Relaxed structures from a DFT study of Ag on Mo's site in MoSe2 (P63/mmc)

They can include metastable forms and reference structures, such as a clean host or a free molecule. Learned potentials proposed many of the starting structures, and made any amorphous part.

A periodic cell (AgMo17Se36, charge -3), relaxed in r2SCAN+rVV10:
54
Lattice="9.916 0 0 4.958 8.5875 0 0 0 13.0926" pbc="T T T"
Se 8.068 0.828 1.462
Se 1.762 0.92 1.551
Se 4.956 0.951 1.605
Se 3.344 3.842 1.611
Se 6.666 3.813 1.645
Se 9.942 3.866 1.643
Se 4.979 6.729 1.641
Se 8.299 6.689 1.573
Se 11.55 6.661 1.586
Ag 9.643 1.759 3.272
Mo 3.368 1.95 3.255
Mo 6.567 1.878 3.288
Mo 4.987 4.788 3.27
Mo 11.633 4.828 3.279
Mo 8.297 4.866 3.284
Mo 6.718 7.615 3.261
Mo 9.911 7.614 3.271
Mo 13.149 7.606 3.263
Se 1.69 0.951 4.897
Se 4.926 0.95 4.935
Se 3.342 3.841 4.926
Se 6.657 3.821 4.912
Se 4.98 6.734 4.893
Se 9.949 3.93 4.981
Se 8.291 6.704 4.97
Se 11.56 6.674 4.958
Se 8.043 0.83 5.108
Se 6.615 1.905 8.146
Se 8.272 4.773 8.146
Se 11.572 4.772 8.14
Se 6.613 7.642 8.148
Se 13.221 7.639 8.142
Se 3.309 1.91 8.15
Se 9.922 1.911 8.152
Se 4.964 4.776 8.154
Se 9.92 7.64 8.152
Mo 1.665 0.958 9.815
Mo 4.968 0.964 9.817
Mo 8.267 0.957 9.813
Mo 3.311 3.821 9.814
Mo 6.622 3.817 9.814
Mo 9.928 3.828 9.812
Mo 4.966 6.69 9.815
Mo 8.267 6.685 9.814
Mo 11.581 6.683 9.812
Se 3.306 1.909 11.488
Se 6.617 1.904 11.487
Se 9.921 1.913 11.475
Se 4.967 4.772 11.475
Se 8.271 4.77 11.477
Se 11.573 4.772 11.479
Se 6.617 7.642 11.484
Se 9.923 7.633 11.476
Se 13.222 7.639 11.481

A periodic cell (AgMo17Se36, charge -3, atomic moments summing to 1.6 μB), relaxed in r2SCAN+rVV10 with forces of up to 0.13 eV/Å left:
54
Lattice="9.916 0 0 4.958 8.5875 0 0 0 13.0926" pbc="T T T"
Se 8.131 0.875 1.532
Se 1.763 0.907 1.589
Se 4.962 0.937 1.567
Se 3.295 3.815 1.637
Se 6.623 3.823 1.623
Se 9.924 3.941 1.577
Se 4.973 6.708 1.636
Se 8.291 6.693 1.576
Se 11.552 6.687 1.561
Ag 9.759 1.815 3.276
Mo 3.4 1.89 3.276
Mo 6.529 1.895 3.268
Mo 4.962 4.783 3.271
Mo 8.257 4.857 3.261
Mo 11.585 4.869 3.276
Mo 6.707 7.597 3.271
Mo 9.923 7.627 3.268
Mo 13.145 7.577 3.269
Se 3.298 3.819 4.914
Se 6.629 3.822 4.906
Se 4.971 6.707 4.908
Se 1.771 0.901 4.966
Se 4.969 0.932 4.972
Se 8.139 0.881 4.99
Se 9.93 3.932 4.963
Se 8.294 6.684 4.961
Se 11.554 6.693 4.977
Se 4.96 4.775 8.149
Se 11.571 4.771 8.147
Se 6.612 7.635 8.149
Se 3.307 1.91 8.151
Se 6.614 1.909 8.155
Se 9.921 1.913 8.153
Se 8.266 4.772 8.15
Se 9.919 7.639 8.155
Se 13.223 7.635 8.151
Mo 1.663 0.953 9.814
Mo 4.962 0.964 9.818
Mo 8.27 0.956 9.815
Mo 3.309 3.82 9.816
Mo 6.615 3.821 9.815
Mo 9.922 3.83 9.817
Mo 4.964 6.685 9.816
Mo 8.263 6.682 9.815
Mo 11.576 6.677 9.815
Se 3.305 1.908 11.484
Se 6.618 1.908 11.482
Se 9.922 1.911 11.476
Se 4.962 4.773 11.482
Se 8.264 4.772 11.481
Se 11.572 4.772 11.482
Se 6.614 7.637 11.483
Se 9.92 7.632 11.476
Se 13.223 7.636 11.479

A periodic cell (AgMo17Se36, charge -1), relaxed in r2SCAN+rVV10 with forces of up to 0.13 eV/Å left:
54
Lattice="9.916 0 0 4.958 8.5875 0 0 0 13.0926" pbc="T T T"
Se 1.817 0.902 1.603
Se 4.96 0.92 1.559
Se 8.101 0.926 1.599
Se 3.314 3.846 1.63
Se 9.888 3.848 1.639
Se 6.597 3.864 1.613
Se 11.531 6.649 1.574
Se 4.97 6.743 1.635
Se 8.31 6.675 1.572
Ag 9.891 1.456 3.272
Mo 3.418 1.942 3.28
Mo 6.485 1.968 3.275
Mo 4.957 4.82 3.275
Mo 8.234 4.846 3.271
Mo 11.587 4.814 3.281
Mo 6.738 7.598 3.272
Mo 9.924 7.61 3.274
Mo 13.121 7.588 3.271
Se 1.815 0.903 4.944
Se 8.109 0.936 4.931
Se 3.318 3.847 4.928
Se 6.601 3.863 4.932
Se 9.89 3.852 4.921
Se 4.969 6.746 4.911
Se 4.961 0.917 4.991
Se 8.309 6.673 4.975
Se 11.536 6.659 4.974
Se 3.307 1.919 8.163
Se 6.61 1.92 8.164
Se 9.916 1.916 8.158
Se 4.957 4.785 8.157
Se 8.264 4.776 8.157
Se 11.565 4.776 8.155
Se 6.611 7.64 8.162
Se 9.916 7.642 8.162
Se 13.22 7.641 8.161
Mo 1.658 0.968 9.819
Mo 4.962 0.967 9.822
Mo 8.269 0.967 9.82
Mo 3.31 3.833 9.819
Mo 6.613 3.834 9.82
Mo 9.92 3.828 9.819
Mo 4.963 6.693 9.82
Mo 8.268 6.687 9.819
Mo 11.573 6.686 9.819
Se 3.305 1.919 11.479
Se 6.612 1.918 11.478
Se 9.917 1.916 11.48
Se 4.957 4.783 11.482
Se 8.264 4.775 11.483
Se 11.566 4.775 11.481
Se 6.612 7.641 11.478
Se 9.918 7.637 11.477
Se 13.219 7.641 11.48

A periodic cell (AgMo17Se36, charge -1, atomic moments summing to 1.8 μB), relaxed in r2SCAN+rVV10 with forces of up to 0.12 eV/Å left:
54
Lattice="9.916 0 0 4.958 8.5875 0 0 0 13.0926" pbc="T T T"
Se 4.994 0.905 1.514
Se 1.848 0.893 1.573
Se 8.147 0.96 1.626
Se 3.268 3.816 1.641
Se 6.605 3.839 1.631
Se 9.887 3.902 1.62
Se 4.96 6.703 1.635
Se 8.296 6.691 1.577
Se 11.544 6.692 1.573
Ag 9.932 1.491 3.266
Mo 3.461 1.865 3.263
Mo 6.462 1.918 3.286
Mo 4.942 4.78 3.274
Mo 8.222 4.855 3.278
Mo 11.542 4.863 3.278
Mo 6.704 7.577 3.277
Mo 9.925 7.646 3.275
Mo 13.149 7.598 3.269
Se 1.82 0.899 4.942
Se 8.135 0.967 4.935
Se 3.267 3.811 4.9
Se 6.602 3.847 4.929
Se 9.898 3.91 4.943
Se 4.955 6.704 4.913
Se 4.958 0.903 5.037
Se 8.3 6.688 4.974
Se 11.551 6.702 4.975
Se 3.305 1.917 8.164
Se 6.61 1.917 8.162
Se 9.916 1.918 8.159
Se 4.955 4.782 8.158
Se 8.264 4.777 8.156
Se 11.565 4.777 8.155
Se 6.608 7.638 8.161
Se 9.916 7.64 8.162
Se 13.22 7.642 8.159
Mo 1.656 0.966 9.82
Mo 4.963 0.965 9.821
Mo 8.27 0.967 9.819
Mo 3.308 3.831 9.82
Mo 6.613 3.833 9.819
Mo 9.919 3.831 9.82
Mo 4.96 6.691 9.82
Mo 8.266 6.687 9.819
Mo 11.574 6.687 9.819
Se 3.304 1.916 11.48
Se 6.612 1.917 11.477
Se 9.916 1.917 11.48
Se 4.956 4.78 11.481
Se 8.262 4.776 11.482
Se 11.566 4.776 11.483
Se 6.609 7.639 11.477
Se 9.917 7.636 11.477
Se 13.219 7.641 11.479

A periodic cell (AgMo17Se36, charge -1, atomic moments summing to 3.3 μB), relaxed in r2SCAN+rVV10 with forces of up to 0.18 eV/Å left:
54
Lattice="9.916 0 0 4.958 8.5875 0 0 0 13.0926" pbc="T T T"
Se 1.81 0.88 1.537
Se 8.128 0.925 1.54
Se 4.963 0.934 1.585
Se 3.28 3.817 1.636
Se 6.619 3.833 1.631
Se 9.898 3.913 1.596
Se 4.96 6.697 1.631
Se 8.284 6.69 1.587
Se 11.562 6.694 1.598
Ag 9.92 1.574 3.261
Mo 3.363 1.878 3.276
Mo 6.542 1.9 3.271
Mo 4.947 4.778 3.275
Mo 8.259 4.846 3.28
Mo 11.55 4.83 3.279
Mo 6.671 7.607 3.273
Mo 9.918 7.635 3.276
Mo 13.177 7.625 3.274
Se 3.283 3.816 4.917
Se 6.617 3.829 4.918
Se 4.96 6.699 4.916
Se 1.806 0.885 5.01
Se 4.97 0.935 4.963
Se 8.138 0.928 4.998
Se 9.897 3.924 4.963
Se 8.28 6.696 4.964
Se 11.565 6.698 4.953
Se 3.306 1.914 8.161
Se 6.61 1.914 8.161
Se 9.917 1.915 8.161
Se 4.957 4.779 8.16
Se 8.264 4.776 8.156
Se 11.565 4.777 8.155
Se 6.609 7.639 8.161
Se 9.914 7.639 8.162
Se 13.22 7.641 8.158
Mo 1.659 0.963 9.82
Mo 4.962 0.965 9.821
Mo 8.268 0.964 9.82
Mo 3.308 3.828 9.819
Mo 6.615 3.828 9.819
Mo 9.92 3.831 9.819
Mo 4.961 6.69 9.82
Mo 8.265 6.686 9.82
Mo 11.574 6.688 9.818
Se 3.305 1.914 11.48
Se 6.612 1.914 11.48
Se 9.916 1.915 11.478
Se 4.957 4.776 11.479
Se 8.264 4.775 11.481
Se 11.567 4.777 11.481
Se 6.61 7.638 11.48
Se 9.916 7.636 11.477
Se 13.219 7.64 11.479

A periodic cell (AgMo17Se36, charge +1), relaxed in r2SCAN+rVV10 with forces of up to 0.20 eV/Å left:
54
Lattice="9.916 0 0 4.958 8.5875 0 0 0 13.0926" pbc="T T T"
Se 9.898 4.099 1.54
Se 8.281 6.722 1.537
Se 1.718 0.822 1.596
Se 8.322 0.889 1.646
Se 4.974 0.955 1.602
Se 3.248 3.776 1.633
Se 6.642 3.787 1.629
Se 4.963 6.589 1.594
Se 11.555 6.734 1.573
Mo 3.296 1.817 3.263
Mo 6.608 1.871 3.281
Ag 9.679 2.207 3.296
Mo 4.95 4.712 3.272
Mo 8.244 4.912 3.276
Mo 11.549 4.866 3.268
Mo 6.621 7.48 3.264
Mo 13.239 7.517 3.272
Mo 9.908 7.655 3.272
Se 1.706 0.829 4.936
Se 8.306 0.88 4.92
Se 4.956 0.951 4.946
Se 3.245 3.772 4.902
Se 6.64 3.797 4.925
Se 4.966 6.594 4.942
Se 9.9 4.097 5.005
Se 8.273 6.728 5.001
Se 11.557 6.731 4.972
Se 3.306 1.901 8.163
Se 6.615 1.899 8.162
Se 9.921 1.904 8.164
Se 4.96 4.759 8.164
Se 8.263 4.767 8.166
Se 11.574 4.766 8.165
Se 6.612 7.627 8.166
Se 9.92 7.632 8.167
Se 13.228 7.628 8.165
Mo 1.661 0.953 9.823
Mo 4.967 0.956 9.82
Mo 8.274 0.954 9.821
Mo 3.315 3.812 9.823
Mo 6.619 3.812 9.82
Mo 9.923 3.817 9.82
Mo 4.968 6.674 9.821
Mo 8.271 6.68 9.822
Mo 11.579 6.679 9.821
Se 3.308 1.9 11.481
Se 6.616 1.901 11.479
Se 9.92 1.905 11.478
Se 4.962 4.758 11.478
Se 8.263 4.766 11.475
Se 11.573 4.766 11.476
Se 6.612 7.626 11.479
Se 9.922 7.631 11.476
Se 13.228 7.627 11.477

A periodic cell (AgMo17Se36, charge +1, atomic moments summing to 1.5 μB), relaxed in r2SCAN+rVV10 with forces of up to 0.13 eV/Å left:
54
Lattice="9.916 0 0 4.958 8.5875 0 0 0 13.0926" pbc="T T T"
Se 8.3 6.698 1.512
Se 1.793 0.792 1.567
Se 4.968 0.942 1.591
Se 8.262 0.951 1.638
Se 3.253 3.79 1.638
Se 6.593 3.82 1.604
Se 9.848 4.013 1.582
Se 4.949 6.659 1.599
Se 11.558 6.7 1.587
Mo 3.331 1.836 3.275
Mo 6.559 1.923 3.265
Ag 10.163 2.053 3.288
Mo 4.94 4.759 3.269
Mo 11.517 4.835 3.273
Mo 8.157 4.916 3.274
Mo 6.679 7.468 3.263
Mo 9.906 7.631 3.27
Mo 13.208 7.577 3.262
Se 4.979 0.941 4.948
Se 8.283 0.964 4.869
Se 3.257 3.793 4.907
Se 6.593 3.816 4.935
Se 4.948 6.663 4.931
Se 11.565 6.708 4.949
Se 1.793 0.795 4.969
Se 9.848 4.042 4.983
Se 8.294 6.707 5.028
Se 3.3 1.903 8.159
Se 6.607 1.905 8.159
Se 9.912 1.905 8.159
Se 4.949 4.765 8.16
Se 8.254 4.767 8.162
Se 11.564 4.769 8.157
Se 6.603 7.629 8.164
Se 9.914 7.634 8.162
Se 13.216 7.633 8.158
Mo 1.653 0.956 9.818
Mo 4.96 0.958 9.816
Mo 8.265 0.957 9.817
Mo 3.303 3.817 9.816
Mo 6.608 3.817 9.817
Mo 9.916 3.819 9.814
Mo 4.955 6.679 9.816
Mo 8.263 6.681 9.817
Mo 11.572 6.681 9.816
Se 3.301 1.905 11.475
Se 6.607 1.904 11.475
Se 9.912 1.907 11.474
Se 4.948 4.765 11.473
Se 8.257 4.766 11.469
Se 11.562 4.768 11.473
Se 6.603 7.627 11.472
Se 9.915 7.631 11.47
Se 13.216 7.631 11.474

A periodic cell (AgMo17Se36, charge -2, atomic moments summing to 0.8 μB), relaxed in r2SCAN+rVV10 with forces of up to 0.14 eV/Å left:
54
Lattice="9.916 0 0 4.958 8.5875 0 0 0 13.0926" pbc="T T T"
Se 1.837 0.899 1.544
Se 4.978 0.934 1.576
Se 8.105 0.916 1.569
Se 3.313 3.843 1.621
Se 6.606 3.845 1.629
Se 9.886 3.838 1.643
Se 4.971 6.743 1.641
Se 8.303 6.678 1.579
Se 11.541 6.657 1.584
Ag 9.895 1.465 3.265
Mo 3.403 1.928 3.26
Mo 6.497 1.945 3.294
Mo 4.957 4.814 3.274
Mo 8.242 4.846 3.278
Mo 11.583 4.818 3.277
Mo 6.732 7.615 3.274
Mo 9.92 7.615 3.274
Mo 13.129 7.608 3.267
Se 3.309 3.84 4.916
Se 6.603 3.86 4.934
Se 9.9 3.856 4.934
Se 4.968 6.745 4.906
Se 1.799 0.91 4.956
Se 4.936 0.929 4.975
Se 8.088 0.926 4.995
Se 8.304 6.675 4.97
Se 11.547 6.665 4.964
Se 3.306 1.919 8.162
Se 6.611 1.915 8.158
Se 9.916 1.918 8.158
Se 4.957 4.784 8.157
Se 8.266 4.777 8.152
Se 11.565 4.776 8.15
Se 6.61 7.641 8.159
Se 9.917 7.643 8.16
Se 13.218 7.643 8.155
Mo 1.659 0.965 9.82
Mo 4.963 0.968 9.822
Mo 8.267 0.964 9.819
Mo 3.307 3.831 9.821
Mo 6.615 3.83 9.818
Mo 9.92 3.832 9.819
Mo 4.96 6.694 9.82
Mo 8.266 6.687 9.819
Mo 11.575 6.686 9.819
Se 3.304 1.916 11.486
Se 6.613 1.915 11.483
Se 9.917 1.917 11.481
Se 4.959 4.781 11.482
Se 8.264 4.775 11.485
Se 11.565 4.776 11.486
Se 6.612 7.642 11.482
Se 9.918 7.637 11.48
Se 13.218 7.643 11.484

A periodic cell (AgMo17Se36, charge -2, atomic moments summing to 2.5 μB), relaxed in r2SCAN+rVV10 with forces of up to 0.17 eV/Å left:
54
Lattice="9.916 0 0 4.958 8.5875 0 0 0 13.0926" pbc="T T T"
Se 1.843 0.885 1.546
Se 4.973 0.918 1.538
Se 8.12 0.947 1.573
Se 3.265 3.809 1.648
Se 6.604 3.84 1.627
Se 9.904 3.897 1.615
Se 4.959 6.71 1.639
Se 8.294 6.682 1.588
Se 11.557 6.702 1.58
Ag 9.939 1.532 3.265
Mo 3.433 1.853 3.276
Mo 6.479 1.911 3.272
Mo 4.941 4.782 3.274
Mo 8.227 4.844 3.28
Mo 11.543 4.865 3.275
Mo 6.697 7.6 3.272
Mo 9.927 7.643 3.276
Mo 13.154 7.618 3.275
Se 3.266 3.809 4.902
Se 6.6 3.838 4.922
Se 9.901 3.906 4.947
Se 4.959 6.712 4.909
Se 1.837 0.891 4.997
Se 4.977 0.918 5.011
Se 8.128 0.949 4.967
Se 8.29 6.689 4.963
Se 11.558 6.699 4.969
Se 3.306 1.915 8.159
Se 6.61 1.915 8.16
Se 9.916 1.917 8.159
Se 4.955 4.781 8.157
Se 8.265 4.776 8.153
Se 11.564 4.776 8.152
Se 6.609 7.639 8.158
Se 9.914 7.641 8.16
Se 13.219 7.644 8.154
Mo 1.659 0.962 9.82
Mo 4.961 0.966 9.822
Mo 8.267 0.965 9.82
Mo 3.307 3.828 9.819
Mo 6.614 3.83 9.819
Mo 9.919 3.833 9.82
Mo 4.959 6.692 9.82
Mo 8.264 6.685 9.819
Mo 11.574 6.687 9.818
Se 3.304 1.914 11.484
Se 6.612 1.915 11.483
Se 9.916 1.916 11.48
Se 4.956 4.779 11.482
Se 8.264 4.775 11.485
Se 11.566 4.776 11.485
Se 6.61 7.639 11.482
Se 9.917 7.635 11.479
Se 13.218 7.642 11.482

A periodic cell (AgMo17Se36, atomic moments summing to 0.9 μB), relaxed in r2SCAN+rVV10 with forces of up to 0.13 eV/Å left:
54
Lattice="9.916 0 0 4.958 8.5875 0 0 0 13.0926" pbc="T T T"
Se 4.975 0.903 1.547
Se 1.855 0.864 1.58
Se 8.139 0.963 1.618
Se 3.286 3.821 1.634
Se 6.584 3.853 1.615
Se 9.871 3.87 1.626
Se 4.959 6.727 1.633
Se 8.309 6.663 1.565
Se 11.541 6.657 1.589
Ag 9.95 1.473 3.261
Mo 3.428 1.896 3.274
Mo 6.483 1.953 3.277
Mo 4.942 4.8 3.275
Mo 8.197 4.839 3.28
Mo 11.55 4.807 3.281
Mo 6.731 7.577 3.271
Mo 9.922 7.613 3.276
Mo 13.142 7.61 3.272
Se 8.149 0.972 4.919
Se 3.289 3.819 4.92
Se 6.581 3.853 4.941
Se 9.872 3.885 4.943
Se 4.96 6.731 4.912
Se 1.843 0.871 4.956
Se 4.97 0.901 5.003
Se 8.305 6.671 4.987
Se 11.546 6.665 4.962
Se 3.305 1.911 8.165
Se 6.609 1.913 8.164
Se 9.916 1.91 8.161
Se 4.954 4.777 8.16
Se 8.261 4.771 8.16
Se 11.565 4.77 8.158
Se 6.609 7.633 8.163
Se 9.917 7.635 8.164
Se 13.219 7.636 8.161
Mo 1.656 0.96 9.82
Mo 4.962 0.96 9.821
Mo 8.269 0.961 9.82
Mo 3.308 3.825 9.819
Mo 6.612 3.827 9.82
Mo 9.919 3.823 9.818
Mo 4.96 6.687 9.82
Mo 8.267 6.682 9.819
Mo 11.573 6.682 9.819
Se 3.305 1.911 11.477
Se 6.61 1.912 11.476
Se 9.916 1.91 11.478
Se 4.954 4.776 11.479
Se 8.262 4.77 11.479
Se 11.565 4.769 11.479
Se 6.61 7.633 11.477
Se 9.918 7.63 11.475
Se 13.218 7.635 11.478

A periodic cell (AgMo17Se36, atomic moments summing to 2.6 μB), relaxed in r2SCAN+rVV10 with forces of up to 0.11 eV/Å left:
54
Lattice="9.916 0 0 4.958 8.5875 0 0 0 13.0926" pbc="T T T"
Se 1.82 0.883 1.558
Se 4.985 0.92 1.559
Se 8.162 0.941 1.596
Se 3.279 3.821 1.635
Se 6.616 3.835 1.635
Se 9.88 3.909 1.61
Se 4.961 6.688 1.623
Se 8.289 6.695 1.576
Se 11.543 6.676 1.587
Ag 9.916 1.523 3.252
Mo 3.394 1.883 3.264
Mo 6.519 1.911 3.286
Mo 4.946 4.78 3.276
Mo 11.547 4.833 3.291
Mo 8.25 4.86 3.283
Mo 6.679 7.586 3.275
Mo 9.918 7.638 3.276
Mo 13.168 7.602 3.263
Se 1.781 0.893 4.949
Se 3.284 3.815 4.919
Se 6.615 3.837 4.928
Se 4.955 6.694 4.919
Se 4.958 0.919 4.989
Se 8.16 0.954 4.958
Se 9.889 3.936 4.962
Se 8.287 6.702 4.976
Se 11.561 6.709 4.966
Se 3.305 1.915 8.164
Se 6.611 1.915 8.163
Se 9.916 1.917 8.162
Se 4.956 4.78 8.161
Se 8.263 4.777 8.159
Se 11.565 4.777 8.158
Se 6.609 7.638 8.163
Se 9.915 7.639 8.164
Se 13.222 7.641 8.162
Mo 1.657 0.965 9.82
Mo 4.963 0.965 9.82
Mo 8.27 0.966 9.819
Mo 3.309 3.83 9.819
Mo 6.614 3.83 9.819
Mo 9.92 3.83 9.82
Mo 4.961 6.691 9.821
Mo 8.266 6.687 9.82
Mo 11.574 6.689 9.819
Se 3.305 1.915 11.477
Se 6.611 1.916 11.476
Se 9.916 1.916 11.478
Se 4.957 4.778 11.479
Se 8.262 4.776 11.48
Se 11.567 4.777 11.479
Se 6.61 7.639 11.477
Se 9.916 7.637 11.475
Se 13.219 7.64 11.478

A periodic cell (AgMo17Se36, charge -4, atomic moments summing to 0.9 μB), relaxed in r2SCAN+rVV10 with forces of up to 0.11 eV/Å left:
54
Lattice="9.916 0 0 4.958 8.5875 0 0 0 13.0926" pbc="T T T"
Se 1.788 0.813 1.512
Se 9.874 4.029 1.499
Se 4.96 0.939 1.571
Se 3.277 3.797 1.649
Se 6.628 3.805 1.634
Se 4.955 6.686 1.64
Se 8.284 6.703 1.566
Se 11.567 6.71 1.584
Se 8.27 0.961 1.667
Mo 3.362 1.839 3.274
Mo 6.524 1.866 3.271
Ag 10.315 2.146 3.263
Mo 4.956 4.762 3.273
Mo 8.247 4.892 3.271
Mo 11.538 4.853 3.268
Mo 6.688 7.546 3.278
Mo 9.909 7.639 3.274
Mo 13.165 7.577 3.285
Se 8.259 0.949 4.899
Se 3.273 3.8 4.894
Se 6.633 3.804 4.903
Se 4.958 6.677 4.922
Se 1.789 0.818 5.037
Se 4.965 0.938 4.977
Se 9.867 4.012 5.03
Se 8.288 6.698 4.982
Se 11.557 6.694 4.965
Se 3.31 1.904 8.146
Se 6.622 1.907 8.148
Se 8.268 4.774 8.146
Se 11.571 4.776 8.146
Se 6.612 7.635 8.145
Se 13.229 7.648 8.139
Se 9.923 1.913 8.157
Se 4.959 4.775 8.153
Se 9.916 7.641 8.155
Mo 1.672 0.951 9.818
Mo 4.968 0.967 9.821
Mo 8.271 0.957 9.817
Mo 3.307 3.815 9.818
Mo 6.62 3.821 9.816
Mo 9.923 3.839 9.819
Mo 4.965 6.688 9.819
Mo 8.261 6.679 9.818
Mo 11.586 6.686 9.814
Se 3.31 1.904 11.493
Se 6.627 1.906 11.495
Se 9.922 1.913 11.479
Se 4.962 4.771 11.483
Se 8.264 4.772 11.488
Se 11.573 4.778 11.488
Se 6.616 7.637 11.491
Se 9.923 7.63 11.481
Se 13.227 7.644 11.488

A periodic cell (AgMo17Se36, charge -5), relaxed in r2SCAN+rVV10 with forces of up to 0.11 eV/Å left:
54
Lattice="9.916 0 0 4.958 8.5875 0 0 0 13.0926" pbc="T T T"
Se 1.781 0.814 1.512
Se 9.868 4.024 1.5
Se 4.97 0.941 1.567
Se 3.266 3.791 1.647
Se 6.617 3.813 1.631
Se 4.959 6.68 1.647
Se 8.285 6.706 1.577
Se 11.574 6.717 1.577
Se 8.273 0.964 1.654
Mo 3.364 1.832 3.274
Mo 6.524 1.881 3.268
Ag 10.324 2.146 3.263
Mo 4.942 4.755 3.274
Mo 8.247 4.886 3.266
Mo 11.53 4.861 3.268
Mo 6.687 7.556 3.282
Mo 9.92 7.641 3.274
Mo 13.171 7.568 3.287
Se 8.267 0.949 4.911
Se 3.26 3.796 4.896
Se 6.626 3.811 4.899
Se 4.96 6.668 4.924
Se 1.787 0.818 5.038
Se 4.979 0.94 4.98
Se 9.862 4.001 5.027
Se 8.291 6.696 4.971
Se 11.563 6.699 4.974
Se 3.31 1.907 8.142
Se 6.625 1.902 8.142
Se 4.963 4.776 8.149
Se 8.265 4.774 8.145
Se 11.571 4.774 8.143
Se 6.612 7.633 8.142
Se 13.225 7.648 8.131
Se 9.923 1.915 8.156
Se 9.92 7.641 8.152
Mo 1.674 0.949 9.816
Mo 4.969 0.971 9.82
Mo 8.267 0.955 9.817
Mo 3.307 3.816 9.818
Mo 6.62 3.812 9.816
Mo 9.923 3.843 9.821
Mo 4.959 6.693 9.819
Mo 8.261 6.679 9.817
Mo 11.588 6.682 9.816
Se 3.307 1.905 11.495
Se 6.627 1.904 11.504
Se 9.923 1.913 11.479
Se 4.964 4.774 11.486
Se 8.261 4.774 11.491
Se 11.575 4.777 11.493
Se 6.615 7.637 11.491
Se 9.924 7.634 11.483
Se 13.223 7.648 11.494

A periodic cell (AgMo17Se36, charge +1), relaxed in r2SCAN+rVV10 with forces of up to 0.14 eV/Å left:
54
Lattice="9.916 0 0 4.958 8.5875 0 0 0 13.0926" pbc="T T T"
Se 1.915 0.779 1.48
Se 5.008 0.907 1.57
Se 8.158 0.948 1.578
Se 6.568 3.846 1.632
Se 8.323 6.619 1.571
Se 11.552 6.642 1.611
Se 4.95 6.688 1.619
Se 3.244 3.797 1.652
Se 9.871 3.842 1.682
Ag 10.024 1.494 3.149
Mo 6.728 7.552 3.242
Mo 3.383 1.855 3.262
Mo 6.525 1.959 3.287
Mo 4.919 4.779 3.286
Mo 8.171 4.823 3.324
Mo 11.494 4.807 3.331
Mo 9.93 7.607 3.283
Mo 13.168 7.629 3.261
Se 1.801 0.858 4.931
Se 8.254 1.034 4.88
Se 3.264 3.779 4.93
Se 4.958 6.722 4.907
Se 4.975 0.911 4.972
Se 6.55 3.846 4.971
Se 9.87 3.957 5.022
Se 8.284 6.69 5.002
Se 11.579 6.709 4.966
Se 3.321 1.909 8.163
Se 6.63 1.911 8.16
Se 9.935 1.908 8.163
Se 4.968 4.778 8.16
Se 8.276 4.772 8.164
Se 11.583 4.773 8.159
Se 6.625 7.634 8.164
Se 9.934 7.633 8.162
Se 13.236 7.639 8.158
Mo 1.672 0.958 9.822
Mo 4.981 0.959 9.816
Mo 8.285 0.96 9.819
Mo 3.323 3.824 9.816
Mo 6.627 3.826 9.817
Mo 9.936 3.821 9.817
Mo 4.974 6.687 9.818
Mo 8.284 6.682 9.817
Mo 11.589 6.683 9.817
Se 3.327 1.913 11.472
Se 6.627 1.914 11.47
Se 9.934 1.909 11.479
Se 4.968 4.775 11.475
Se 8.279 4.769 11.475
Se 11.582 4.771 11.475
Se 6.626 7.627 11.472
Se 9.935 7.633 11.472
Se 13.233 7.636 11.476

A periodic cell (AgMo17Se36, charge +1), relaxed in r2SCAN+rVV10 with forces of up to 0.12 eV/Å left:
54
Lattice="9.916 0 0 4.958 8.5875 0 0 0 13.0926" pbc="T T T"
Se 8.297 6.708 1.519
Se 1.815 0.8 1.571
Se 4.986 0.937 1.584
Se 8.274 0.963 1.635
Se 3.244 3.787 1.636
Se 6.595 3.822 1.607
Se 9.854 4.04 1.562
Se 4.956 6.661 1.603
Se 11.559 6.707 1.586
Mo 3.341 1.832 3.267
Mo 6.566 1.926 3.275
Ag 9.932 1.891 3.278
Mo 4.936 4.758 3.269
Mo 11.509 4.84 3.271
Mo 8.173 4.906 3.268
Mo 6.681 7.489 3.271
Mo 9.915 7.637 3.269
Mo 13.212 7.587 3.265
Se 8.267 0.961 4.909
Se 3.245 3.786 4.902
Se 6.595 3.829 4.934
Se 4.952 6.662 4.93
Se 11.564 6.712 4.949
Se 1.819 0.793 4.971
Se 4.977 0.934 4.956
Se 9.859 4.037 4.973
Se 8.301 6.7 5.018
Se 3.304 1.906 8.16
Se 6.611 1.909 8.16
Se 9.918 1.909 8.158
Se 4.953 4.769 8.159
Se 8.258 4.771 8.16
Se 11.568 4.772 8.158
Se 6.608 7.63 8.162
Se 9.917 7.636 8.162
Se 13.221 7.635 8.159
Mo 1.656 0.957 9.818
Mo 4.964 0.96 9.816
Mo 8.271 0.961 9.816
Mo 3.308 3.82 9.816
Mo 6.612 3.822 9.816
Mo 9.919 3.822 9.815
Mo 4.961 6.682 9.816
Mo 8.267 6.684 9.816
Mo 11.575 6.684 9.816
Se 3.305 1.907 11.475
Se 6.612 1.908 11.473
Se 9.917 1.91 11.474
Se 4.953 4.769 11.474
Se 8.259 4.771 11.471
Se 11.566 4.771 11.473
Se 6.608 7.629 11.472
Se 9.919 7.633 11.471
Se 13.221 7.634 11.473
